DFT results

| Compound | Symmetry | expt. | Theory | Remark | Heat of formation [eV atom⁻¹] |
|---|---|---|---|---|---|
| zinc germanium dinitride | P3m1 | - | SevenNet-l3i5 (machine-learned potential) | - | -0.04 |
| Mn8Co13Ga2C6 | Fm-3m | - | PBE | - | 0.05 |
| MgGeO2 | Cmc2_1 | - | PBEsol | - | -1.81 |
| SnMoSSe3 | P3m1 | - | rSCAN | doubtful: it includes the strain energy of another functional's geometry | -0.37 |
| Ni20B6Sn3 | Fm-3m | - | PBE | - | -0.27 |
| SrCu2Ga | R-3m | - | PBE+D3(BJ) | - | -0.19 |
| ZrAg5Sn2 | Pmm2 | - | PBEsol | - | -0.09 |
| SnReS2Se2 | P3m1 | - | r²SCAN+D3(BJ) | - | -0.16 |
| Ba3BPO3 | P6_3/mmc | - | optB86b-vdW | doubtful: it includes the strain energy of another functional's geometry | -2.45 |
| Sc5GaN6 | C2/m | - | PET-OMAD-S (machine-learned potential) | - | -1.76 |
| Ga2Al3PAs4 | I-4m2 | - | LDA | doubtful: it includes the strain energy of another functional's geometry | -0.45 |
| HfWO5 | I4mm | - | PBE | doubtful: it includes the strain energy of another functional's geometry | -2.64 |
| WMo3O8 | P-6m2 | - | PBE | doubtful: it includes the strain energy of another functional's geometry | -1.88 |
| NbRh | Pmma | - | PBEsol | - | -0.40 |
| ordered Sn0.5Ge0.5 | P6_3mc | - | PBEsol | doubtful: it includes the strain energy of another functional's geometry | 0.05 |
| TiAl | P-6m2 | TiAl (δ): formation enthalpy -73.9 kJ/mol, or -0.383 eV/atom | PBEsol | - | -0.26 |
| TiWO5 | I4mm | - | PBEsol | - | -2.40 |
| Fe3CoPtNi | P4mm | - | r2SCAN | doubtful: it includes the strain energy of another functional's geometry | -0.11 |
| K5SrCaP3 | I-4m2 | - | revPBE+D3(BJ) | doubtful: it includes the strain energy of another functional's geometry | -0.51 |
| In2Ga3As3P2 | R3m | - | MS2 | doubtful: it includes the strain energy of another functional's geometry | -0.29 |
| GeZnO2 | P4mm | - | r2SCAN | doubtful: it includes the strain energy of another functional's geometry | -1.12 |
| Ni4SiHf3 | Pm | - | PBEsol | - | -0.52 |
| PtRu2CoSi4 | Pm | - | MS2 | doubtful: it includes the strain energy of another functional's geometry | -0.51 |
| WSiC2 | P-4m2 | - | PET-OMat-S (machine-learned potential) | - | 0.40 |
| BiAlO3 | R3m | - | PBE+D3(BJ) | - | -1.51 |
| Cd2SSe | P4/mmm | - | revPBE | doubtful: it includes the strain energy of another functional's geometry | -0.44 |
| HfTaSe4 | P2/m | - | LDA | doubtful: it includes the strain energy of another functional's geometry | -1.05 |
| cubic VFeSb | - | - | r2SCAN | - | -0.12 |
| MoZrC2 | P3m1 | - | PET-OMAD-S (machine-learned potential) | - | -0.03 |
| gallium(III) nitride | - | formation enthalpy -100 kJ/mol | r²SCAN+D4 | - | -0.72 |
| YSc3Ga2N6 | P3m1 | - | PBEsol | - | -1.33 |
| LiAgCu | Imma | - | PBE | - | -0.06 |